First-principles data

rhombohedral rubidium lead cobalt bromide (RbPbCo2Br8) (R-3) by r2SCAN+U+rVV10 → net magnetic moment μ 0.00 Bohr magnetons per atom
trigonal ordered Hf0.25Zr0.75Zn2 (P3m1) by r2SCAN meta-GGA → net magnetic moment μ 0.37 Bohr magnetons per atom
EuOsRhB2 (F222) by r2SCAN meta-GGA → net magnetic moment μ 1.34 Bohr magnetons per atom
tetragonal gadolinium ruthenium germanide (GdRu2Ge2) (I4/mmm) by r2SCAN meta-GGA → net magnetic moment μ 1.44 Bohr magnetons per atom [experiment: saturation moment per atom = 1.4 μB (in a saturating field, 2 K, vibrating-sample magnetometry)]
RbKCoCl4 (P21/m) by r2SCAN+U+rVV10 → net magnetic moment μ 0.00 Bohr magnetons per atom
monoclinic potassium copper palladium fluoride (K2Cu3PdF12) (C2) by r2SCAN meta-GGA → net magnetic moment μ 0.00 Bohr magnetons per atom
monoclinic manganese tantalum telluride (Mn2TaTe3) (P2_1/m) by r2SCAN+rVV10 → net magnetic moment μ 0.00 Bohr magnetons per atom
tetragonal CrInBr2Cl (P4/mmm) by r2SCAN+U+rVV10 → net magnetic moment μ 0.80 Bohr magnetons per atom
monoclinic plutonium molybdenum nitride (PuMoN3) (P2_1/m) by r2SCAN meta-GGA → net magnetic moment μ 0.00 Bohr magnetons per atom
orthorhombic yttrium cobalt carbide (Y2CoC4) (Ibam) by r2SCAN meta-GGA → net magnetic moment μ 0.11 Bohr magnetons per atom
monoclinic CuKBr2F (P2_1/m) by r2SCAN+rVV10 → net magnetic moment μ 0.00 Bohr magnetons per atom
MnPSe3 (R-3) by r2SCAN+rVV10 → net magnetic moment μ 0.00 Bohr magnetons per atom
high-temperature clinopyroxene CrLiSi2O6 by r2SCAN+U → net magnetic moment μ 0.00 Bohr magnetons per atom
monoclinic thallium aluminum chromium telluride (Tl2AlCr2Te6) (C2/m) by r2SCAN+rVV10 → net magnetic moment μ 0.51 Bohr magnetons per atom
ZnNiSnF6 (P312) by r2SCAN+U → net magnetic moment μ 0.00 Bohr magnetons per atom
monoclinic Ti4Nb3 intermetallic (P2_1/m) by r2SCAN meta-GGA → net magnetic moment μ 0.00 Bohr magnetons per atom